DFT results

RuFeBi2O6 in R3 ((1+1) SL) was studied in revTPSS, where its magnetic moment equals 0.40 μB/atom.
An atomically thin sheet of tungsten ditelluride (double layer, interlayer rotation 180°, Te at the W top site) was studied in PBEsol, where its theoretical band gap equals 0.97 eV.
Within MACE-MPA-0 (machine-learned potential), Ta2Zr2C2PN in P4/mmm ((2+2) SL) is found to have a volume of 12.9 Å³/atom.
SnTiSr2O6 in P4/mmm was studied in LDA, where its theoretical band gap equals 1.86 eV.
Within PBE+D3(BJ), an atomically thin sheet of ordered In0.5Ga0.5S is found to have a formation energy of -0.59 eV/atom.
Ta2VN3 in P-6 was studied in LDA (remark: doubtful: it includes the strain energy of another functional's geometry), where its formation energy equals -1.45 eV/atom.
Within r2SCAN+rVV10, an atomically thin sheet of VPO3 (parallel-stacked bilayer with O directly above non-interfacial O) (remark: doubtful: the cells may be in different spin or electronic states, so their differences needn't come from the stated change) is found to have an electron affinity of 3.81 eV.
A sheet of WSTe was studied in r2SCAN (remark: doubtful), where its ionization potential equals 4.47 eV.
Within PBE, a sheet of SnSb2Te4 is found to have an electron affinity of 4.24 eV.
Re2WNbP4 in Pmm2 ((1+1) SL) was studied in PBEsol, where its formation energy equals -0.51 eV/atom.
BaCaNb2O6 in Amm2 was studied in PBE, where its theoretical band gap equals 0.00 eV.
Within PW91, lithium bismuthate in R-3c (remark: doubtful: it includes the strain energy of another functional's geometry) is found to have a formation energy of -1.27 eV/atom.
Within PET-MAD-S 1.6 (machine-learned potential), ZnCd2Pd in Pmm2 is found to have a bulk modulus of 89 GPa.
Sc4AlGaN6 in Pmmn (2 + 2 superlattice) was studied in PBEsol (remark: doubtful: it includes the strain energy of another functional's geometry), where its formation energy equals -1.56 eV/atom.
BeBrCl in Pban (2 + 2 superlattice) was studied in HSE06@PBE, where its theoretical band gap equals 6.83 eV.
Within vdW-DF-C09, LiSbS2 in P4/mmm is found to have a formation energy of -0.84 eV/atom.
Within GW (G0W0@PBE), zinc-blende GaN in F-43m is found to have a theoretical band gap of 2.43 eV. In experiments on it, the band gap is 3.28 eV (zincblende, 0 K).
Mo3Nb in R-3m was studied in rSCAN, where its density of states within about 0.4 eV of the Fermi level equals 0.492 states/eV per atom.
MoZrN2 in P-6m2 was studied in PET-MAD-S 1.6 (machine-learned potential), where its shear modulus (Hill average) equals 150.1 GPa, its Young's modulus (Hill average) equals 365.8 GPa, its elastic constant C11 equals 420.6 GPa, its elastic constant C12 equals 148.3 GPa, its elastic constant C13 equals 85.02 GPa and its elastic constant C33 equals 469.8 GPa.
Within r2SCAN+D3(BJ), an atomically thin sheet of SnSSe (bilayer, parallel stacking, Se over Se) (remark: doubtful) is found to have an ionization potential of 6.65 eV.
CdZnC2O6 in R-3 ((1+1) SL) was studied in MACE-MPA-0 (machine-learned potential), where its volume equals 10.9 Å³/atom.
Within rSCAN, Mo4S4Se3Te in Pm (remark: doubtful: it includes the strain energy of another functional's geometry) is found to have a formation energy of -0.80 eV/atom.
Within r2SCAN, Ni3Co3MoW in P-6m2 ((1+1) SL) is found to have a theoretical band gap of 0.00 eV.
Within PBEsol, NiCoSi2Ge2 in P4mm ((1+1) SL) is found to have a theoretical band gap of 0.00 eV.
GaAlNAs in P3m1 was studied in MACE-MPA-0 (machine-learned potential), where its volume equals 16.2 Å³/atom.
Within SCAN, ZrSnSe2S2 in Cmm2 (2 + 2 superlattice) is found to have a density of states within about 0.4 eV of the Fermi level of 0.145 states/eV per atom.
Within PBE, MgCd3Se4 in P-43m is found to have a volume of 29.0 Å³/atom.
Na4SiGeO6 in Cm ((1+1) SL) was studied in PBE+D3, where its volume equals 13.5 Å³/atom.
Within HSE03, TiHfSi2O8 in Cmmm ((2+2) SL) is found to have a theoretical band gap of 2.60 eV.
Within PBE, ordered Mo0.5W0.5N in P-6m2 ((2+2) SL) is found to have a volume of 10.1 Å³/atom.
CsCl-type RbBr in Pm-3m was studied in PBE0@PBE, where its theoretical band gap equals 5.97 eV. Experiment gives RbBr (Fm-3m) an optical gap of 6.6 eV (lowest absorption peak).
Within LDA, YScO3 in P63/mmc (remark: doubtful) is found to have a hole mass (harmonic mean over directions) of 1.378 m_e.